Computed values

Calculations on Ag1 La1 [Pm-3m] (lattice parameters set to LaIn values) with BEEF-vdW (remark: without LO-TO splitting) yield a highest Γ-point phonon frequency of 80 cm^-1.
Calculations on SrCaIn4O8 [F-43m] with r²SCAN+D3(BJ)-ATM yield a static ε<sub>r</sub> of 9.3.
Calculations on AgBGeO4 [I-4] with evGW0@PBEsol yield a calculated band gap of 4.32 eV.
Calculations on Ba2 Bi1 In1 O6 [Fm-3m] with vdW-DF2 yield a cell volume per atom of 16.7 Å³ per atom.
With AM05, we obtain for pyrite-type GeN2 [Pa-3] a relative permittivity ε<sub>r</sub> (electronic contribution, averaged over directions) of 7.179, a direction-averaged n(0) of 2.679 and an optical birefringence (extraordinary minus ordinary) of 0.000.
Calculations on YCuIn5 [P4/mmm] with HSE06 yield an E<sub>form</sub> of -0.29 eV atom⁻¹.
With GFN1-xTB (tight binding), we obtain for In3P2As [Cm] an incompressibility of 62 GPa.
Calculations on Ba2Au4AlGaGe2 [C222] with r2SCAN yield a cell volume per atom of 23.1 Å³ per atom.
Calculations on CsO3 [P21] with MS1 yield a calculated band gap of 0.00 eV.
With r2SCAN, we obtain for Cs1 K1 Li2 S2 [P4mm] an E<sub>form</sub> of -1.41 eV atom⁻¹.
With r2SCAN, we obtain for Ba2SrCaC4O12 [Pm] an a-axis length of 6.642 Å, a cell parameter along the b axis of 5.277 Å, a cell parameter along the c axis of 8.268 Å, a D<sub>calc</sub> of 3.815 g/cc, an average nearest-neighbour interatomic distance of 1.540 Å and a conventional unit cell angle β of 105.2 deg.
Calculations on Mo1 Ta4 [R-3m] (uniaxial [11-20] strain of +0.75%) with EAM (force field) yield a lowest optical phonon frequency at Γ (imaginary shown as negative) of 112.1 cm^-1.
Calculations on Li2 O4 Sr1 Ti1 [I-42m] with LDA+U yield a hole effective mass m<sub>h</sub>* harmonically averaged over directions of 2.342 m0, an isotropic shear modulus μ (Hill approximation) of 44.82 GPa, an E<sub>Hill</sub> of 116.7 GPa, an elastic tensor component C<sub>11</sub> of 209.1 GPa and an elastic tensor component C<sub>12</sub> of 61.25 GPa.
Calculations on C3 Ge1 Si4 [Pmm2] ((001) plane strained biaxially by +2%) with HSE06 yield a cell volume per atom of 12.6 Å³ per atom.
Calculations on RbCdClBr2 [P21/m] (-1.5% biaxial strain in the (001) plane) with HISS yield a calculated smallest direct gap of 4.925 eV.
With PBEsol, we obtain for antifluorite magnesium silicide ((111) plane strained biaxially by -1%) (remark: without LO-TO splitting) a highest Γ-point phonon frequency of 295 cm^-1. Experimentally, unstrained Mg2Si (Fm-3m) has a highest zone-centre phonon of 266.9 cm⁻¹ (300 K, infrared-active TO mode).
Calculations on Br1 Cl4 I1 Tl2 Zr1 [Cm] ((001) plane strained biaxially by +3%) with vdW-DF3-opt1 yield an E<sub>strain</sub> of 4.724 meV/atom and a ⟨σ<sub>∥</sub>⟩ (tension positive) of 0.840 GPa.
Calculations on Br6 In2 Pb1 [R3] with HSEsol yield a calculated band gap of 2.78 eV.
With r²SCAN+D3(BJ)+SOC, we obtain for In4GaN2Sb3 [R3m] (remark: doubtful: it includes the strain energy of another functional's geometry) an E<sub>form</sub> of 0.15 eV atom⁻¹.
With WC, we obtain for C1 Ca1 Ni1 [P4<sub>2</sub>/mmc] (lattice parameters set to CaNiN values) a lowest optical phonon frequency at Γ (imaginary shown as negative) of 110.9 cm^-1.
Calculations on Mo2 S3 Se1 [Pm] with r²SCAN+D3(BJ) yield an a-axis length of 5.544 Å, a cell parameter along the b axis of 3.204 Å, a cell parameter along the c axis of 6.512 Å, a D<sub>calc</sub> of 5.493 g/cc, an average nearest-neighbour interatomic distance of 2.420 Å and a conventional unit cell angle β of 106.4 deg.
With r²SCAN+rVV10, we obtain for Sc4 Te3 [R-3m] (lattice parameters set to Sc<sub>4</sub>Se<sub>3</sub> values) a density of states within about 0.2 eV of the Fermi energy of 0.501 states/eV per atom.
With PET-OMAD-S (machine-learned potential), we obtain for Al1 B3 N4 [P-4m2] (6 GPa) a Tr(κ<sub>L</sub>)/3 at 300 K of 208.5 W/(m·K), a 300 K lattice thermal conductivity (LTC) transverse to the c axis of 246.4 W/(m·K), a κ<sub>L</sub> along the c axis at 300 K of 132.8 W/(m·K) and an orientation-averaged phonon thermal conductivity at 300 K for isotopically pure material of 230.3 W/(m·K).
With HSE06, we obtain for Cd2 O3 Zn1 [Cc] a cell volume per atom of 14.7 Å³ per atom.